1. orthorhombic Mn4FeCoAl6 intermetallic (space group Amm2): DFT (PBEsol) average DOS within approximately ±0.4 eV of the Fermi level 0.783 states/eV per atom, spin polarisation near the Fermi level -59.75 %, maximum site-projected spin moment 2.064 μB
2. rhombohedral CaSrCsO6Br (space group R3): SCAN (remark: doubtful: it includes the strain energy of another functional's geometry) formation enthalpy -1.46 eV per atom
3. Ti4ZrC4 (space group I4/m): DFT (PBEsol) formation enthalpy -0.87 eV per atom
4. monoclinic La3Te2S2 (space group C2/m): DFT (r2SCAN) average DOS within approximately ±0.2 eV of the Fermi level 0.315 states/eV per atom
5. cubic LiNbRhTl intermetallic (space group F-43m): MACE-MPA-0 (machine-learned potential) lowest zone-center optical phonon frequency (negative if imaginary) 159.2 cm-1
6. orthorhombic GeN (space group Pnnm): HSE03 calculated band-gap energy 1.65 eV
7. tetragonal Mo3Cr2 intermetallic (space group P4/mmm): WC (remark: doubtful: it includes the strain energy of another functional's geometry) formation enthalpy 0.08 eV per atom
8. tetragonal ordered Hf0.5Zr0.5O2 (space group P-4m2), +2.4% isotropic strain within the (001) plane: DFT (PBEsol) average electron effective mass 0.76 m_e
9. monoclinic ordered Cd2Ge0.5Si0.5O4 (space group P2/m), +2.4% isotropic strain within the (010) plane: MGGAC hole effective mass m_h* harmonically averaged over directions 1.672 m_e
10. L12 YPd3 (space group Pm-3m): MACE-MPA-0 (machine-learned potential) mean atomic volume 18.1 Å³ per atom [expt.: volume = 16.89 Å³/atom (diffraction)]
11. orthorhombic vanadium chromium silicide (V2CrSi6) (space group C222): MACE-MPA-0 (machine-learned potential) formation enthalpy -0.46 eV per atom
12. trigonal Sc3TeS2 (space group P-3m1): PET-MAD-S 1.6 (machine-learned potential) (remark: doubtful: it includes the strain energy of another functional's geometry) formation enthalpy -1.63 eV per atom